DFT results

Calculations on ZrCr<sub>3</sub>N<sub>4</sub> (Cmmm, #65) with PET-OMat-S (machine-learned potential) yield an average volume per atom of 10 Å³ per atom.

Calculations on Ge<sub>2</sub>Si<sub>3</sub> (R-3m, #166) ((11-20) biaxial strain, ε = +1.5%) with LDA (remark: doubtful: the gap is so narrow that the bands may be crossed or inverted) yield a theoretical direct band gap of 0.769 eV.

With PET-OMAD-S (machine-learned potential), we obtain for Ir<sub>2</sub>Cu<sub>3</sub>Al<sub>3</sub> (P-6m2, #187) a shear modulus (VRH average) of 40.01 GPa, a Hill-averaged Young's modulus of 110.9 GPa, a single-crystal elastic constant C11 of 250.5 GPa, a single-crystal elastic constant C12 of 174.2 GPa, a single-crystal elastic constant C13 of 80.60 GPa and a single-crystal elastic constant C33 of 288.8 GPa.

With LDA, we obtain for ZnSnSSe (P3m1, #156) (remark: without LO-TO splitting) a highest optical phonon frequency at Γ of 333 cm^-1.

With PBE, we obtain for NiFe (C2/m, #12) (+1.6% uniaxial strain parallel to [001]) a magnetic moment of 1.6 Bohr magnetons per atom. When unstrained NiFe (alloy, Fm-3m) is measured, the saturation moment per atom is 1.64 μB (magnetic induction).

With PBEsol, we obtain for Ir<sub>3</sub>NiGeSi<sub>3</sub> (Pm, #6) an average volume per atom of 14 Å³ per atom.

With rev-vdW-DF2, we obtain for VW<sub>3</sub>S<sub>2</sub>Se<sub>6</sub> (Pm, #6) (remark: doubtful: it includes the strain energy of another functional's geometry) a formation energy from the elements of -0.7 eV/atom.

Calculations on MgZnHgTe<sub>3</sub> (Imm2, #44) ((001) biaxial strain, ε = +1%) with PBEsol yield an average volume per atom of 32 Å³ per atom.

Calculations on pyrochlore Lu<sub>2</sub>Ti<sub>2</sub>O<sub>7</sub> with PBEsol yield a density of 7.468 g cm⁻³, a mean nearest-neighbor separation of 2.004 Å, an a of 9.973 Å and a mean bond length between the Lu site and its 8 nearest neighbours of 2.361 Å. Experimentally, Lu2Ti2O7 (Fd-3m) has a density of 7290 kg/m³, or 7.29 g/cm³ and a = 10.011 Å.

With rVV10, we obtain for NbPtSe<sub>4</sub> (P2/m, #10) a density of states N(E) averaged over approximately E<sub>F</sub> ± 0.2 eV of 0.620 states/eV per atom.

Calculations on Pd with PBE yield a single-crystal elastic constant C44 of 64.92 GPa, a ν (Hill average) of 0.380, a polycrystalline P-wave velocity of 4.436 km/s, a transverse acoustic velocity v<sub>T</sub> in polycrystalline form of 1.952 km/s and a Debye temperature from elastic constants of 264.1 K. In the lab, it shows a C44 of 71.73 GPa (cubic, single crystal, 300 K), a Poisson's ratio of 0.39 (polycrystal, 295 K), a longitudinal speed of sound of 4540 m/s (fcc, 293 K), a transverse speed of sound of 1900 m/s, or 1.9 km/s (fcc) and a Debye temperature of 283 K (fcc, 0 K, calorimetric).

Calculations on TaNbW2Se8 (Pmm2) (+0.8% biaxial strain in the (010) plane) with GFN1-xTB (tight binding) yield an average volume per atom of 19 Å³ per atom.

With LDA, we obtain for HfNb<sub>2</sub>N<sub>3</sub> (P-3m1, #164) (lattice parameters set to HfZr<sub>2</sub>N<sub>3</sub> values) a theoretical band gap of 0.0 eV.

Calculations on Ba2HfRuO6 (P4/mmm) (+1.6% biaxial strain in the (001) plane, other dimensions held) with r²SCAN (remark: not the ground state) yield a theoretical band gap of 0.0 eV.

With mBJ, we obtain for MnTiO<sub>3</sub>-II ((0001) biaxial strain, ε = +3%) a max. atomic spin moment m<sub>s</sub> of 4.485 Bohr magnetons. When unstrained MnTiO3 (R3c) is measured, the ordered moment is 3.9 μB (for Mn, at 2 K, by neutron diffraction).

Calculations on NiSb<sub>2</sub> (Pnnm, #58) ((010) biaxial strain, ε = -1%) with PBE yield a longest Ni–neighbour distance in the first coordination sphere of 2.580 Å and a lattice strain Δd/d<sub>0</sub> of the (010) planes of 0.570 %.

With PBEsol, we obtain for CuInW<sub>2</sub>O<sub>8</sub> (C2/c, #15) (strained +2.25% in shear between [001] and [010]) (remark: doubtful) a conduction-band effective mass of 1.12 m₀.

With PBEsol, we obtain for NbWCN (Pmm2, #25) (-4.5% (010) biaxial strain, out-of-plane dimension fixed) a density of states N(E) averaged over approximately E<sub>F</sub> ± 0.2 eV of 0.113 states/eV per atom, an E<sub>strain</sub> of 139.0 meV/atom and a mean biaxial stress (tension positive) of -51.72 GPa.

With MACE-MPA-0 (machine-learned potential), we obtain for TlInS<sub>2</sub>-II a lowest zone-center optical phonon frequency (negative if imaginary) of 28.65 cm^-1.

Calculations on HfZr (P-6m2) (-1.5% biaxial strain in the (0001) plane) with r²SCAN yield a density of states N(E) averaged over approximately E<sub>F</sub> ± 0.2 eV of 0.785 states/eV per atom, a mean magnitude of the group velocity on the Fermi surface of 3.726 10⁵ m/s, an E<sub>strain</sub> of 6.870 meV/atom and a mean biaxial stress (tension positive) of -3.147 GPa.

Calculations on Li<sub>4</sub>Ag<sub>2</sub>ZnGe (R3m, #160) with PBE+D3(BJ) yield a theoretical band gap of 0.0 eV.

With rev-vdW-DF2, we obtain for ScNbSe2Te2 (P-6m2) a density of states N(E) averaged over approximately E<sub>F</sub> ± 0.2 eV of 1.009 states/eV per atom.

Calculations on CoWP (Pnma, #62) (+1% (001) biaxial strain, out-of-plane dimension fixed) with PBE yield a mean nearest-neighbor separation of 2.263 Å, a smallest first-neighbour distance of phosphorus of 2.202 Å and a longest P–neighbour distance in the first coordination sphere of 2.640 Å.

With r²SCAN, we obtain for Zr2TiMoN4 (I-4m2) a formation energy from the elements of -1.5 eV/atom.

Calculations on VSn2NbS8 (P2/m) with PBE+D3(BJ) yield a magnetic moment of 0.1 Bohr magnetons per atom.

Calculations on PdCo<sub>2</sub>PtGe<sub>2</sub> (P-6m2, #187) with PBEsol yield a magnetic moment of 0.4 Bohr magnetons per atom.

Calculations on LaFe3B4O12 (C2) with PBE+U yield a theoretical lowest unoccupied minus highest occupied band energy on the Brillouin-zone sampling grid (can exceed the band gap, 0 if smaller than 0.1 eV) of 2.41 eV.

Calculations on HfZrN<sub>2</sub> (P4/mmm, #123) with PBEsol yield a formation energy from the elements of -2.0 eV/atom.

Calculations on Ni<sub>7</sub>Pd (Fm-3m, #225) with PBEsol yield a lowest zone-center optical phonon frequency (negative if imaginary) of 126.4 cm^-1.

With PBE+D3(BJ), we obtain for Al2Se2Te (R3m) a density of 4.965 g cm⁻³, a mean nearest-neighbor separation of 2.596 Å, an a of 3.732 Å and a mean bond length between the Al site and its 6 nearest neighbours of 2.658 Å.

Calculations on HfTi2N3 (Immm) with PET-OMat-S (machine-learned potential) yield a shear modulus (VRH average) of 144.8 GPa, a Hill-averaged Young's modulus of 365.4 GPa, a ν (Hill average) of 0.262, a polycrystalline P-wave velocity of 7.302 km/s, a transverse acoustic velocity v<sub>T</sub> in polycrystalline form of 4.149 km/s and a Debye temperature from elastic constants of 629.1 K.

Calculations on Ga4TeSe2S (P3m1) (+1% uniaxial strain along [11-20]) with SevenNet-l3i5+D3(BJ) (machine-learned potential) yield an E<sub>strain</sub> of 0.383 meV/atom and a uniaxial stress (tension positive) of 0.486 GPa.